NbMoS4, sheet, +0.75% uniaxial strain in its plane, at right angles to a shortest lattice vector by PET-MAD-S 1.6 (machine-learned potential) → energy relative to the unstrained cell 0.473 meV/atom, uniaxial stress, positive in tension 0.652 N/m
Ta2ZnPb (Pmmm) by PBE (remark: without LO-TO splitting) → highest zone-center phonon frequency 177 cm⁻¹
wurtzite ZnSe (P63mc) by PBE → bulk modulus 57 GPa [experimental value: ZnSe (F-43m): bulk modulus = 62.4 GPa]
B3 aluminum antimonide by PBE+D3(BJ) → shear modulus (Hill average) 29.50 GPa, Young's modulus (Hill average) 75.04 GPa, elastic constant C11 81.75 GPa, elastic constant C12 41.43 GPa, elastic constant C44 38.07 GPa [experimental value: shear modulus = 31.9 GPa, Young's modulus = 83 GPa (polycrystal, 298 K), C11 = 87.7 GPa (cubic), C12 = 43.41 GPa (zinc blende, 300 K), C44 = 41.55 GPa (sphalerite, 300 K, ultrasonic wave propagation)]
W2MoCrC4 (Pmm2), biaxial ε_∥ = -1.5%, (001) plane by MACE-MPA-0 (machine-learned potential) → energy relative to the unstrained cell 10.89 meV/atom, mean in-plane stress, positive in tension -11.88 GPa
ZrSiC2 (P3m1) by SevenNet-l3i5 (machine-learned potential) → formation energy -0.01 eV per atom
Cu2MnSn (Cmcm), biaxial ε_∥ = -1.5%, (100) plane by WC → density of states within about 0.2 eV of the Fermi level 0.509 states/eV per atom, spin polarisation near the Fermi level -27.34 %, largest spin moment on one atom 3.417 μB [experimental value: unstrained Cu2MnSn (Heusler, Fm-3m): ordered moment = 4.1 μB (for Mn)]
rocksalt lead telluride (Fm-3m), ε_[001] = -1.2%, uniaxial by PBE → volume 35.2 Å³ per atom [experimental value: unstrained PbTe (Fm-3m): volume = 33.90 Å³/atom (diffraction)]
HfSeTe, sheet, +6% biaxial strain in its plane by PBEsol → mean distance to the nearest neighbour 2.766 Å, height between the outermost atoms 3.125 Å, shortest distance from Se to its first shell of neighbours 2.693 Å, longest distance from Se to its first shell of neighbours 2.693 Å
InGaAl2N4 (Pm), ε_[100] = +0.75%, uniaxial by HSE06@PBE → calculated band gap 2.80 eV
SrFI (P63/mmc) by revPBE → lowest optical phonon at the zone centre (negative if imaginary) 45.18 cm⁻¹
AuCuAl4 (Cccm), +2.4% uniaxial strain along [100] by PBE → volume 16.5 Å³ per atom
NbMn (R-3m) by PBEsol → density of states within about 0.2 eV of the Fermi level 0.956 states/eV per atom, mean Fermi velocity 4.647 10⁵ m/s
Fe3Si (Fm-3m) by PBE → density 7.399 g/cm³, mean distance to the nearest neighbour 2.425 Å, lattice constant a 5.600 Å, mean distance from the Si site to its 8 nearest neighbours 2.425 Å [experimental value: density = 7.23 g/cm³ (cubic), a = 5.653 Å]
PtAl3 (Cmmm) by r2SCAN+rVV10 → calculated band gap 0.00 eV
Sn4S3Se5 (Cm), Cm-type order, 33% pairs of dissimilar atoms by PBE+D3(BJ) → formation energy -0.43 eV per atom
MnCoPtNi9 (P4mm) by MACE-MPA-0 (machine-learned potential) → shear modulus (Hill average) 98.24 GPa, Young's modulus (Hill average) 254.1 GPa, elastic constant C11 291.4 GPa, elastic constant C12 163.0 GPa, elastic constant C13 160.3 GPa, elastic constant C33 290.7 GPa
half-Heusler IrMnSb (F-43m), +2.25% (111) biaxial strain, out-of-plane dimension fixed by WC → net magnetic moment 1.04 μB per atom [experimental value: unstrained IrMnSb (C1_b half-Heusler, F-43m): saturation moment per atom = 1.27 μB]
Zr6AgGa2 (P-62m) by PBEsol → density of states within about 0.2 eV of the Fermi level 1.040 states/eV per atom
Be5Fe2Al4 (C2/m), biaxial ε_∥ = +2.4%, (001) plane by rSCAN → density of states within about 0.4 eV of the Fermi level 0.335 states/eV per atom, energy relative to the unstrained cell 12.43 meV/atom, mean in-plane stress, positive in tension 7.224 GPa
stishovite (SiO2) (P42/mnm), +2.4% shear strain between [100] and [001] by PBEsol → energy relative to the unstrained cell 3.342 meV/atom, shear stress 5.608 GPa
W3MoSe7Te (P3m1), ε_[1-100] = +3%, uniaxial by PBE0@PBE → calculated band gap 1.81 eV
Li3Fe3TeO8 (R-3m), ε_[0001] = +0.8%, uniaxial by CHGNet 0.3.0 (machine-learned potential) → energy relative to the unstrained cell 0.130 meV/atom, uniaxial stress, positive in tension 0.496 GPa
Al8C3Ge3 (C2/m), cell parameters taken from Al8C3Si3 by PBE → density of states within about 0.4 eV of the Fermi level 0.214 states/eV per atom